{"formula": "Ge13C", "sg": "I-4m2", "xc": "HSE06", "volume [Å³ per atom]": 21.2}
{"formula": "lanthanum cobalt arsenide (LaCo2As2)", "sg": "Fmmm, no. 69", "xc": "HSE06", "magnetic moment [μB per atom]": 0.76, "experiment": "LaCo2As2 (I4/mmm): saturation moment per atom 0.2 μB (single crystal, 2 K, magnetization against field)"}
{"formula": "KLi2As", "sg": "R-3m", "xc": "PBEsol", "lowest optical phonon at the zone centre (negative if imaginary) [cm⁻¹]": 65.73, "mean lattice thermal conductivity at 300 K [W/(m K)]": 1.922, "lattice thermal conductivity across the c axis at 300 K [W/(m K)]": 2.454, "lattice thermal conductivity along the c axis at 300 K [W/(m K)]": 0.859, "mean lattice thermal conductivity at 300 K with a single isotope of each element [W/(m K)]": 1.954}
{"formula": "iridium tin telluride (IrSnTe)", "sg": "P21/c, no. 14", "case": "-3% isotropic strain within the (001) plane", "xc": "r2SCAN", "theoretical smallest direct gap [eV]": 0.730}